Calculated properties

tin molybdenum vanadium sulfide SnMo2VS8 (P-6m2) by SevenNet-l3i5 (machine-learned potential) (remark: doubtful: it includes the strain energy of another functional's geometry) → energy of formation -0.59 eV/atom
SnGe2Te3 (P3m1) by PBEsol → energy of formation -0.15 eV/atom
ordered Hf0.5Ti0.5O2 (I4_1/a) by SevenNet-l3i5 (machine-learned potential) → energy of formation -3.27 eV/atom; vs measured: HfTiO4 (orthorhombic alpha-PbO2 type, disordered, Pbcn): formation enthalpy = -2034 kJ/mol (powder, 298 K, oxide-melt solution calorimetry with tabulated oxide enthalpies)
indium germanide InGe (I-4m2) by PBEsol+SOC → energy of formation 0.17 eV/atom